Computed values

Formula	Space group	Case	Method	Remark	Calculated band gap [eV]	experiment
antifluorite Na2Se	-	at 0.5 gigapascals	DFT-PBEsol	-	2.06	-
MgAgAs-type TiPtGe	-	-	DFT-HSE06	-	1.69	-
RbN3	P4/mmm	-	DFT-r2SCAN	-	4.24	-
ScAuGe	P63mc	-	revPBE	-	0.00	-
anatase TiO2	I41/amd	(001) biaxial strain, ε∥ = +2%, ε⊥ = 0	GW (G₀W₀@PBE)	-	3.41	unstrained TiO2 (anatase, I41/amd): band gap 3.2 eV (bulk)
zinc blende ZnS	-	-	DFT-r2SCAN	-	2.75	band gap 3.54 eV (zincblende, 300 K, direct)
RhPtRuAl3	P4mm	-	DFT-r2SCAN	-	0.00	-
fluorite CeO2	-	-	DFT (LDA)	-	1.97	band gap 3.2 eV (approximate value)
Nb2AlC MAX phase	P63/mmc	-	AM05	-	0.00	band gap 0 eV (a metal, no gap)
Mo	Im-3m	+0.8% biaxial strain in the (001) plane	DFT-r2SCAN	-	0.00	unstrained Mo (Im-3m): band gap 0 eV (a metal, no gap)
YAgO2	P63/mmc	-	DFT-HSE06	-	3.71	-
wurtzite ZnO	P63mc	+2% strain applied along the [0001] axis	HSE06@PBE	-	2.52	unstrained ZnO (P63mc): band gap 3.44 eV (0 K, direct)
cubic LaH2	-	(001) biaxial strain, ε∥ = +1%, ε⊥ = 0	DFT-PBEsol	-	0.00	unstrained LaH2 (Fm-3m): band gap 0 eV (metallic, no gap)
ferroselite (FeSe2)	-	+1.2% (100) biaxial strain	DFT (LDA)	-	0.34	unstrained FeSe2 (Pnnm): band gap 0.9 eV
rock salt AgCl	-	-	GW (G₀W₀@PBE)	-	2.18	band gap 3.2 eV (indirect)
zinc blende BeTe	-	-	DFT-PBE	-	3.01	band gap 2.8 eV (indirect)
scheelite SrWO4	I41/a	-	DFT-PBEsol	-	4.34	-
AlBPSb	P3m1	at 3 gigapascals	PBEsol+D3(BJ)	-	0.56	-
TiInN2	P4/mmm	1:1 superlattice	PBEsol+SOC	-	0.00	-
RbO3Br	R3m	+0.5% (0001) biaxial strain	BLYP	doubtful: it relaxed to a cell whose proportions differ from the given one's by over 8%	3.51	-
cubic perovskite CsHgF3	-	-	WC	-	0.91	-
Al3P2As	I-4m2	-	PBEsol+D3(BJ)	-	1.31	-
cubic BaSnO3	Pm-3m	-	r2SCAN+D3(BJ)	-	1.61	band gap 2.95 eV (cubic perovskite, single crystal, optical transmission)
LiBeAs	P4/nmm	-	PBE0@PBE	-	2.28	-
zinc blende BeSe	-	at 10 gigapascals	DFT-HSE06	-	3.23	BeSe (F-43m) at ambient pressure: band gap 4.2 eV
antifluorite K2Te	-	-	SCAN	-	2.53	-
AlBN2	P-4m2	+2% biaxial strain in the (110) plane	GW (G₀W₀@PBEsol)	-	4.49	-
rock-salt ScAs	Fm-3m	-1.2% biaxial strain in the (001) plane	DFT-PBEsol	-	0.00	unstrained ScAs (Fm-3m): band gap 0 eV (metallic, no gap)
rock-salt ScS	Fm-3m	+0.8% uniaxial strain along [001]	DFT-r2SCAN	-	0.00	unstrained ScS (Fm-3m): band gap 0 eV (metallic, no gap)
cubic BAs	-	under uniaxial strain of -2.25% in the [110] direction, other dimensions fixed	DFT-PBEsol	-	0.85	unstrained BAs (zincblende, F-43m): band gap 1.83 eV (single crystal, UV-Vis transmission)
CaC2	I4/mmm	at 10 gigapascals	HSE06@PBE	-	1.82	-
SrPd2Ge2	I4/mmm	at the lattice parameters of CaPd2Ge2	SCAN	-	0.00	unstrained SrPd2Ge2 (I4/mmm): band gap 0 eV (a metal, no gap)